Calculated properties

Calculations on ZrNaKCl₆ in I4̄, tetragonal with HSE06 yield a theoretical band gap of 4.91 eV.
Calculations on SrMgInZn in R3m (on the lattice of SrMgAgZn) with HSE06 yield a theoretical band gap of 0.00 eV.
With HSE12s, we obtain for AgGeSeS₂ in C2/m, monoclinic a theoretical band gap of 0.00 eV.
With HSE06, we obtain for cubic antiperovskite Mg₃NSb a theoretical band gap of 1.39 eV. Experimentally, Mg3NSb (Pm-3m) has a smallest direct gap of 1.3 eV (film, 295 K, optical absorption onset).
Calculations on YSc2In3Te4S2 in C2 with r²SCAN yield a theoretical band gap of 0.80 eV.
Calculations on GeO₂ in Ibam, orthorhombic (under 6 GPa) with HSE06+D3 yield a theoretical band gap of 4.60 eV. Experiment gives GeO2 (rutile, P42/mnm) at ambient pressure a band gap of 4.68 eV (10 K, optical absorption).
With PBEsol, we obtain for MoNbSi₄ in P4/mmm, tetragonal a theoretical band gap of 0.00 eV.
With HISS, we obtain for RhO₂ in R3̄m, rhombohedral a theoretical band gap of 0.00 eV.
Calculations on Ni₂PtPd in P4/mmm, tetragonal with r2SCAN+SOC yield a theoretical band gap of 0.00 eV.
Calculations on Au₃Ca₂Si in R3̄m, rhombohedral with HISS yield a theoretical band gap of 0.00 eV.
Calculations on AgCu₃ in Cmmm, orthorhombic with PBEsol yield a theoretical band gap of 0.00 eV.
With HSE06, we obtain for Li2CaMgBr4Cl2 in P1 (-1% uniaxial strain along [010]) a theoretical band gap of 5.89 eV.
Calculations on Cd₂CaAs₂ in P3̄m1, trigonal with GW (G0W0@r2SCAN) yield a theoretical band gap of 0.98 eV.
Calculations on ZnBeTeS in Cm, monoclinic with HSE06 yield a theoretical band gap of 2.59 eV.
Calculations on AlGa₂P₂Sb in I4̄m2, tetragonal (under 3 GPa) with PBEsol yield a theoretical band gap of 0.51 eV.
Calculations on SiSe2 in I-42d with HLE17 yield a theoretical band gap of 2.93 eV. In the lab, SiSe2 (phase not stated) shows a band gap of 2.4 eV.
Calculations on CN in Pnnm, orthorhombic with WC yield a theoretical band gap of 3.90 eV.
With PBEsol, we obtain for NbTi2AlB in P4/mmm (on the lattice of HfTi2AlB) a theoretical band gap of 0.00 eV.
With r²SCAN, we obtain for Na₂KPOS₃ in Cm, monoclinic (biaxial ε_∥ = +4.5%, (001) plane) a theoretical band gap of 3.58 eV.
With HSE06, we obtain for TaHf₂Si₆ in C222, orthorhombic a theoretical band gap of 0.00 eV.
Calculations on ordered Ge₀.₅Si₀.₅O₂ in I4₁md, tetragonal (under uniaxial strain of +1% in the [110] direction) with PBE0 yield a theoretical band gap of 5.98 eV.
Calculations on trigonal Se ((0001) in-plane biaxial strain of -3%, no out-of-plane cell relaxation) with LDA (remark: doubtful: it relaxed to a cell whose proportions differ from the given one's by over 8%) yield a theoretical band gap of 0.05 eV. Experimentally, unstrained Se (grey (trigonal), P3121) has a band gap of 1.8 eV.
Calculations on BiCdInBr₄Cl₂ in C2, monoclinic with r²SCAN yield a theoretical band gap of 2.88 eV.
With HSE06, we obtain for WTaNb₄ in P2/m, monoclinic a theoretical band gap of 0.00 eV.